{"formula": "alpha-Mn2SiO4", "xc": "r2SCANh", "a-axis length [angstrom]": 10.531, "b [angstrom]": 6.244, "unit-cell edge length c [angstrom]": 4.885, "lab value": "a = 10.596, b = 6.257, c = 4.902 Å (diffraction, on the paper's own axes)"}
{"formula": "Co3Al2Si3O12", "sg": "Ia-3d", "xc": "GGA-PBE", "a-axis length [angstrom]": 11.556, "lab value": "a = 11.459 Å (diffraction)"}
{"formula": "Na2Be4(B2O5)(BO3)2", "sg": "P1, #1", "xc": "vdW-DF-cx", "a-axis length [angstrom]": 8.899, "b [angstrom]": 12.759, "unit-cell edge length c [angstrom]": 15.336, "lattice angle α [deg]": 89.98, "unit-cell angle β [deg]": 89.99, "lattice angle γ [deg]": 69.49}
{"formula": "CdCr2Se4 spinel", "xc": "MS2", "a-axis length [angstrom]": 10.768, "lab value": "a = 10.755 Å (spinel)"}
{"formula": "hcp Zn", "sg": "P63/mmc", "xc": "r2SCAN+D4", "a-axis length [angstrom]": 2.617, "unit-cell edge length c [angstrom]": 4.759, "lab value": "a = 2.665, c = 4.947 Å (hcp, 298 K)"}
{"formula": "Y2Mo4O15 (yttrium molybdenum oxide)", "sg": "P21/c, #14", "xc": "vdW-DF-cx", "a-axis length [angstrom]": 6.774, "b [angstrom]": 9.622, "unit-cell edge length c [angstrom]": 10.552, "unit-cell angle β [deg]": 105.29, "lab value": "a = 6.811, b = 9.583, c = 10.512 Å (monoclinic, single crystal, 293 K, single-crystal X-ray diffraction, on the paper's own axes)"}
{"formula": "ZrSeS", "sg": "P3m1, #156", "xc": "r2SCAN+D4", "a-axis length [angstrom]": 3.738, "unit-cell edge length c [angstrom]": 6.108}
{"formula": "rhombohedral CsGeBr3", "sg": "R3m, #160", "xc": "GGA-PBE", "a-axis length [angstrom]": 8.027, "unit-cell edge length c [angstrom]": 10.277, "lab value": "a = 7.899, c = 9.998 Å (powder X-ray diffraction)"}
{"formula": "Rb3Ta2AsS11", "sg": "Cc, #9", "xc": "rVV10", "a-axis length [angstrom]": 14.661, "b [angstrom]": 12.825, "unit-cell edge length c [angstrom]": 9.624, "unit-cell angle β [deg]": 99.78}
{"formula": "β-RuP4", "sg": "P-1", "xc": "OFR2", "a-axis length [angstrom]": 4.726, "b [angstrom]": 7.153, "unit-cell edge length c [angstrom]": 7.538, "lattice angle α [deg]": 111.06, "unit-cell angle β [deg]": 90.40, "lattice angle γ [deg]": 100.51, "lab value": "a = 4.713 Å (diffraction, on the paper's own axes)"}
{"formula": "LaCuOSe", "sg": "P4/nmm, #129", "xc": "MS2", "a-axis length [angstrom]": 4.029, "unit-cell edge length c [angstrom]": 8.715, "lab value": "a = 4.067, c = 8.801 Å"}
{"formula": "KV2O4(IO3)3", "sg": "Ima2, #46", "xc": "r2SCAN+D4", "a-axis length [angstrom]": 13.774, "b [angstrom]": 10.168, "unit-cell edge length c [angstrom]": 8.003, "lab value": "a = 14.136, b = 10.201, c = 8.064 Å (293 K, diffraction, on the paper's own axes)"}